Calculated properties

CaMgVI6 (space group P312) (+1% biaxial strain in the (0001) plane) was studied in HSE06+D3, where its volume equals 37.5 Å³/atom.

Within PET-OMat-S (machine-learned potential), Ir4Cu (space group No. 87) is found to have a volume of 14.1 Å³/atom.

BaSe3 (space group No. 63) was studied in PET-OMAD-S (machine-learned potential), where its volume equals 32.5 Å³/atom. Experimentally, BaSe3 (P-421m) has a volume of 28.15 Å³/atom (diffraction).

Within HSE06+D3(BJ), TiPtS2Se2 (space group No. 164) is found to have a volume of 19.4 Å³/atom.

SnGe4Pb (space group No. 44) (under 3 GPa) was studied in HISS, where its volume equals 25.8 Å³/atom.

Within r2SCAN, Ba4MgTe5 (space group R-3m) is found to have a volume of 40.1 Å³/atom.

Within PBEsol, In6GaNAs6 (space group R3m) is found to have a volume of 25.8 Å³/atom.

Within PET-OMat-S (machine-learned potential), InGa2AlAs4 (space group Amm2) (-1% uniaxial strain along [100]) is found to have a volume of 25.0 Å³/atom.

Within SOGGA, Hf5Te (space group No. 12) is found to have a volume of 21.3 Å³/atom.

Within PBEsol, Mg3Al2O6 (space group No. 160) is found to have a volume of 10.5 Å³/atom.

Within LDA, Sn2PbSi (space group No. 156) (under 3 GPa) is found to have a volume of 28.6 Å³/atom.

Within r2SCAN, NaAgPtBr6 (space group No. 149) is found to have a volume of 29.7 Å³/atom.

Within HSE06, LaRh2Si2N (space group No. 139) is found to have a volume of 15.7 Å³/atom.

Within PBEsol, In2Al3GaAs4P2 (space group Cm) is found to have a volume of 23.6 Å³/atom.

Within PET-OMAD-S+D3(BJ) (machine-learned potential), Mg2CdZnTe4 (space group No. 121) is found to have a volume of 30.9 Å³/atom.

AlBN2 (space group No. 8) (ε_biax = -0.5% in the (010) plane) was studied in LDA, where its volume equals 8.4 Å³/atom.